First-principles data

Ca2AuZn (P21/m), 197Au Mössbauer spectrum by r2SCAN -> Mössbauer quadrupole splitting of gold 1.61 mm/s, principal component of the electric field gradient at the gold site 13.4 ×10²¹ V/m², asymmetry parameter η of the Au EFG tensor 0.93
LaOBr (#129), with r2SCAN cell and atomic positions by G0W0@PBE -> calculated smallest valence-to-conduction band separation at the same k-point 6.03 eV; vs experiment: band gap = 5.35 eV (powder, diffuse reflectance)
TlAgS (Pnma) by r2SCAN -> polaron-renormalized hole effective mass 1.1 mₑ
Bi4Te3S3 (#160), n-type carriers by r²SCAN+SOC (remark: The undoped crystal's own electrons and holes change the coefficient by 10 μV/K or more up to 10¹⁹ per cm³ at 300 K, up to 10²⁰ at 600 K and up to 10²⁰ at 900 K, and the second set's often at heavier doping and lower temperature too. Those values, of which some even have their sign reversed, hang on the gap, and on giving electrons and holes the same relaxation time. r2SCAN usually makes a gap too narrow. HSE06 gives these bands a gap of 0.03 eV) -> 900 K Seebeck coefficient when doped to 1e+18 carriers per cubic centimeter -6 μV K⁻¹, 900 K Seebeck coefficient when doped to 1e+19 carriers per cubic centimeter -16 μV K⁻¹
Ti2MnCoPt2Al2 (#115) by r2SCAN -> absolute value of the nuclear quadrupole coupling constant of manganese 6.30 MHz, highest NQR transition frequency for Mn 1.89 MHz, principal component of the electric field gradient at the cobalt site -0.26 ×10²¹ V/m², absolute value of the nuclear quadrupole coupling constant of cobalt 2.62 MHz, highest NQR transition frequency for Co 0.561 MHz
stannite Cu2CdGeTe4, neutral v_Ge defect, germanium chemical potential at its upper limit by r²SCAN+rVV10 -> E_f (unrelaxed) 2.11 eV
AuIrBr4 (#15), 197Au nuclear gamma resonance (NGR) spectrum by r²SCAN+rVV10 -> Mössbauer quadrupole splitting of gold -3.89 mm/s, principal component of the electric field gradient at the gold site -36.7 ×10²¹ V/m², asymmetry parameter η of the Au EFG tensor 0.04
Sc2(HPO3)3 (P63/m), at 300 K by r2SCAN -> median phonon scattering time for heat-carrying modes in the direction of best heat conduction 7.6 ps
Sr4IrIn (#15) by r2SCAN -> principal component of the electric field gradient at the iridium site -29.8 ×10²¹ V/m², asymmetry parameter η of the Ir EFG tensor 0.16, absolute value of the nuclear quadrupole coupling constant of iridium 588 MHz, highest NQR transition frequency for Ir 295 MHz
ScTi2Nb (#123) by r2SCAN -> asymptotic Curie temperature 585 K
CaAu (#62) by r2SCAN -> absolute value of the nuclear quadrupole coupling constant of gold 174 MHz, highest NQR transition frequency for Au 92.7 MHz
Hf6MoFe5 (#65) by r²SCAN+SOC -> magnetic anisotropy energy (MAE) 0.041 meV per magnetic atom